Computed values

Al4BeRh5 (P4/mmm) by r2SCAN => shear modulus 119 GPa, Young's modulus 303 GPa
(01-11) silver gallium sulfide surface (P3m1) by r2SCAN (remark: may be polar) => surface energy 0.25 J/m²
CuLaSeS (Pmmn) by HSE06 => theoretical least direct gap 0.30 eV, theoretical band gap with spin-orbit coupling 0.22 eV
Cu3SF (R32) by r2SCAN+rVV10 => theoretical band gap 0.97 eV
TiZnSn6 (P3) by r2SCAN => energy of formation -0.04 eV per atom
Ga2InLaO6 (Ibca) by r2SCAN+rVV10 => density 6.47 g/cm³, energy above competing phases 45 meV/atom, cohesive energy 5.50 eV/atom
CaSr4Si2 (P6_3/mmc) by r2SCAN => net moment 0.00 μB per atom
(110) Al4Co5Si surface (P4/mmm) by r2SCAN => work function 4.97 eV
niobium oxyphosphate (P-4m2) by r2SCAN => electronic permittivity by r2SCAN 3.99
BeAlVSiO8P (P3) by r2SCAN+U => net moment 0.00 μB per atom
aluminum phosphate (C2/m) by r2SCAN => electronic permittivity by r2SCAN 2.13 [experimental value: AlPO4 (P3221): electronic permittivity = 2.35 (along c, optical value quoted from Weber's handbook)]
TiSi2N4 (Pnma) by r2SCAN+rVV10 => volume 11.2 Å³ per atom